With GGA-PBEsol, we obtain for NbBi2LiO6 (space group R3) a volume per atom of 13.1 Å^3/atom.
Measurements on Al2Ti (Cmmm) find a volume of 16.09 Å³/atom (diffraction). Calculations on r-Al2Ti with GGA-PBEsol yield a volume per atom of 15.5 Å^3/atom.
Calculations on Hg2Zn2S3Te (space group R3m) (+1% biaxial strain in the (11-20) plane) with Stillinger-Weber (force field) yield a volume per atom of 24.2 Å^3/atom.
With SevenNet-0 (machine-learned potential), we obtain for AgNi2Fe (space group P4/mmm) (remark: doubtful: it relaxed to a cell whose proportions differ from the given one's by over 8%) a volume per atom of 13.0 Å^3/atom.
With GGA-PBEsol, we obtain for MgCdSeTe (space group R3m) (+1% biaxial strain in the (10-10) plane) a volume per atom of 30.5 Å^3/atom.
With optB86b-vdW, we obtain for Pb3S2Te (space group P-3m1) a volume per atom of 28.8 Å^3/atom.
Calculations on Hg3S2Te (space group Imm2) with Stillinger-Weber (force field) yield a volume per atom of 27.6 Å^3/atom.
With MACE-MPA-0 (machine-learned potential), we obtain for SnGe3S2TeSe (space group Cm) a volume per atom of 24.8 Å^3/atom.
Calculations on In3Co2Mn (space group P4/mmm) with r²SCAN yield a volume per atom of 16.1 Å^3/atom.
Calculations on PdCoFe10 (space group P-1) with PET-OMat-S (machine-learned potential) yield a volume per atom of 12.0 Å^3/atom.
Calculations on antiperovskite InLa3O with BEEF-vdW yield a volume per atom of 26.8 Å^3/atom.
Calculations on CdMgGe2O4 (space group Pmm2) with HSE06 yield a volume per atom of 14.9 Å^3/atom.
Calculations on CaSr2Br6 (space group C2/m) (uniaxial strain ∥ [001]: +0.75%) with r²SCAN+D3(BJ) yield a volume per atom of 34.1 Å^3/atom.
With r²SCAN, we obtain for Mo2TiHfO10 (space group P-1) (uniaxial strain ∥ [001]: +0.8%) a volume per atom of 15.3 Å^3/atom.
With r²SCAN-L, we obtain for chromic fluoride (space group Pm-3m) a volume per atom of 8.8 Å^3/atom.
With EAM (force field), we obtain for AlAu4Ag4 (space group Cm) (ε_biax = +1% in the (001) plane) a volume per atom of 16.9 Å^3/atom.